Task: estimate the r²SCAN result for monoclinic AgNa$_3$Cs$_2$F$_6$ [C2].
Answer: conduction-band effective mass 0.58 m0

Task: estimate the PET-OMat-S (machine-learned potential) result for monoclinic Bi$_3$AuCo [P2$_1$/m] ((001)-plane biaxial strain: +2%).
Answer: strain energy E$_s$ 4.361 meV atom⁻¹ and average in-plane stress (σ$_{xx}$ + σ$_{yy}$)/2 (tensile > 0) 1.339 GPa

Q: What does r²SCAN give for Nb3Pd [Pm-3n]?
A: The bulk modulus B$_0$ is 197 GPa.

Q: What does r²SCAN give for monoclinic ZrSrP$_2$O$_8$ [C2/m] (lattice fixed to that of BaZrP$_2$O$_8$) (remark: without LO-TO splitting)?
A: The ω$_{max}$(Γ) is 1179 cm^-1.

Task: estimate the r²SCAN result for orthorhombic SnAlAgSc [Pmmm] (lattice fixed to that of ScAgGaSn).
Answer: bulk resistivity at room temperature 11.8 μΩ cm

Task: estimate the RPA@r2SCAN result for antifluorite Ca$_2$Si.
Answer: ΔE$_f$ -0.48 eV atom⁻¹
Experimentally, Ca2Si (Pnma) has a formation enthalpy of -168 kJ/mol, or -0.5804 eV/atom (powder, 298 K, Knudsen effusion mass spectrometry and microbalance).

Q: What does PBEsol+D3(BJ) give for monoclinic KRbCs$_2$Cl$_4$ [P2/m]?
A: The mean atomic volume is 35.0 A^3/atom.

Q: What does r2SCAN+D3(BJ) give for CdI2-type VI$_2$ [P$\bar{3}$m1] (+1.5% [1$\bar{1}$00] uniaxial strain) (remark: without LO-TO splitting)?
A: The ω$_{max}$(Γ) is 206 cm^-1.

Task: estimate the r²SCAN result for tetragonal Li$_2$ClBr [P$\bar{4}$m2] (at a pressure of 2 GPa) (remark: without LO-TO splitting).
Answer: ω$_{max}$(Γ) 413 cm^-1

Q: What does r²SCAN give for SrCa3S4 [P4/mmm] (+0.75% uniaxial strain along [110])?
A: The strain energy E$_s$ is 0.520 meV atom⁻¹ and the uniaxial tensile stress (negative in compression) is 0.893 GPa.

Q: What does SCAN give for monoclinic CrTiLi$_2$S$_4$ [P2/m]?
A: The near-Fermi-level density of states (DOS, window half-width ≈ 0.2 eV) is 0.195 states/eV per atom, the spin polarization near E$_F$ is 80.62 % and the maximum local spin moment is 3.045 μ_B.

Task: estimate the GGA-PBEsol result for trigonal Ga$_2$AsSb [P3m1] (+2.4% [11$\bar{2}$0] uniaxial strain).
Answer: mean atomic volume 25.9 A^3/atom

Q: What does HSE give for WCoPt [Imm2] (-2% uniaxial strain along [010])?
A: The mean atomic volume is 13.4 A^3/atom.

Q: What does HSE give for Ba2CoAuN [P4/mmm] (at 3 GPa)?
A: The softest optical mode frequency at q = 0 (negative if unstable) is 34.48 cm^-1.

Task: estimate the GGA-PBEsol result for omega-phase Nb (+1.5% [1$\bar{1}$00] uniaxial strain).
Answer: near-Fermi-level density of states (DOS, window half-width ≈ 0.2 eV) 0.933 states/eV per atom, average v$_F$ 4.519 10⁵ m/s, strain energy E$_s$ 1.944 meV atom⁻¹ and uniaxial tensile stress (negative in compression) 2.455 GPa

Q: What does r²SCAN give for Li2PbGeSe2S2 [Fmm2]?
A: The ΔE$_f$ is -0.91 eV atom⁻¹.